formula & symmetry & system & lab value & theory & remark & result \\
\hline
BaMoSe4 & I41/a & - & - & PBEsol & - & reciprocal of the direction-averaged inverse hole effective mass 0.794 m_0 \\
Mo3SSe3Te2 & - & sheet, +1% biaxial strain in its plane & - & HSE06@PBE & doubtful & EA 3.53 eV \\
rutile zinc(II) fluoride & - & shear strain of +0.75% between the [001] and [100] directions & - & PBE+D3(BJ) & - & strain energy per atom 0.081 meV atom⁻¹; shear stress 0.252 GPa \\
PbSnSi2O8 & Pmmm & - & - & MACE-MPA-0 (machine-learned potential) & - & bulk modulus 211 GPa \\
cadmium metastannate & Pnma & +1.5% strain applied along the [010] axis & - & PBE & - & atomic volume 12.8 Å^3/atom \\
GeGa2Te4 & - & two-dimensional (2D) nanosheet & - & PBEsol & doubtful & workfunction 5.06 eV \\
tetrataenite (FeNi) & - & - & - & LDA & doubtful: it includes the strain energy of another functional's geometry & ΔE relative to the R-3m configuration -54.25 meV atom⁻¹ \\
Cd2SnSe2Te & Immm & - & - & PBE & - & E_form -0.43 eV atom⁻¹ \\
MoTiHf2Si2 & P21/m & biaxially strained by +1.2% in the (010) plane & - & MACE-MPA-0 (machine-learned potential) & - & strain energy per atom 3.910 meV atom⁻¹; mean biaxial stress (tension positive) 3.104 GPa \\
RuV2CoO6 & R3 & biaxially strained by +1% in the (0001) plane & - & r2SCAN & doubtful: the run may have ended in a false, metastable or unconverged electronic or spin state & lattice parameter c 13.79 Å; mass density 6.022 g cm⁻³; nearest-neighbor distance averaged over all atoms 1.932 Å; shortest Co–neighbor distance in the first coordination shell 1.977 Å; distance from Co to its farthest first-shell neighbor 2.064 Å; out-of-plane strain ε⊥ for the (0001) orientation -2.679 % \\
NiRu & P4/mmm & - & - & LDA & - & electronic DOS in a window of about ±0.2 eV centered on the Fermi energy 1.332 states/eV per atom; mean Fermi velocity ⟨vF⟩ 3.848 10⁵ m/s \\
MgGeO2 & P4mm & - & - & LDA (VWN) & - & average electron effective mass 0.77 m_0 \\
SnGe7 & Pmm2 & biaxially strained by +1.6% in the (001) plane & - & GFN1-xTB (tight binding) & - & atomic volume 25.7 Å^3/atom \\
sylvite (muriate of potash) & - & - & band gap 8.48 eV (NaCl structure) & GW (G0W0 from PBE) & - & calculated Eg^dir 8.283 eV \\
WTiS4 & Imma & at 10 GPa & - & PET-MAD-S 1.6 (machine-learned potential) & - & atomic volume 16.4 Å^3/atom \\
AsSb3 & Cm & biaxially strained by -0.5% in the (100) plane & - & rVV10 & - & atomic volume 31.0 Å^3/atom \\
ZnHgSSe & R3m & - & - & RPBE & - & calculated electronic band gap 0.44 eV \\
zinc pyroarsenate & C2/m & - & - & HSE06@PBE & - & calculated electronic band gap 3.66 eV \\
CdTiO3 & Imma & - & CdTiO3 (phase not stated): formation enthalpy -1231.8 kJ/mol (298 K) & LDA & - & E_form -2.52 eV atom⁻¹ \\
AgCu2Sn & P-6m2 & - & - & rSCAN & doubtful: it includes the strain energy of another functional's geometry & E_form 0.22 eV atom⁻¹ \\
Pd2PtCo2Si5 & P4mm & - & - & PET-OMat-S (machine-learned potential) & - & atomic volume 12.9 Å^3/atom \\
disodium disulfide & Pm-3m & - & - & TPSS & - & electronic DOS in a window of about ±0.2 eV centered on the Fermi energy 0.921 states/eV per atom; mean Fermi velocity ⟨vF⟩ 4.847 10⁵ m/s \\
dicopper oxide & Pn-3m & - & volume 12.97 Å³/atom (diffraction) & CHGNet 0.3.0 (machine-learned potential) & - & atomic volume 13.1 Å^3/atom \\
Pb4GeSn3 & P2 & - & - & PBEsol+SOC & - & calculated electronic band gap 0.00 eV \\
CuPt-ordered Ga2PAs & - & biaxially strained by +1.5% in the (11-20) plane & - & PBEsol & without LO-TO splitting & highest optical phonon frequency at Γ 339 cm-1 \\
MoCaSr2O6 & Fm-3m & under 2 GPa & MoCaSr2O6 (P21/c) at ambient pressure: volume 13.79 Å³/atom (diffraction) & PBEsol & - & atomic volume 13.7 Å^3/atom \\
moncheite (platinum ditelluride) & - & - & - & LDA & - & electronic DOS in a window of about ±0.2 eV centered on the Fermi energy 0.434 states/eV per atom \\
In5P4As & Imm2 & - & - & PBE & - & atomic volume 27.0 Å^3/atom \\
ZnCdF4 & Cmmm & under 6 GPa & - & PBEsol+D3 & without LO-TO splitting & highest optical phonon frequency at Γ 548 cm-1 \\
NiSb2Te4 & - & sheet, +3% biaxial strain in its plane & - & PET-OMat-S (machine-learned potential) & - & strain energy per atom 11.66 meV atom⁻¹; mean in-plane stress (σxx + σyy)/2 (negative in compression) 2.777 N/m \\
V3Sb2 & R-3m & biaxially strained by -2% in the (0001) plane & unstrained V3Sb2 (R-3m): band gap 0 eV (a metal, no gap) & r2SCAN & - & calculated electronic band gap 0.00 eV \\
PtCs3O2 & P42/mnm & - & - & PBE & - & atomic volume 30.3 Å^3/atom \\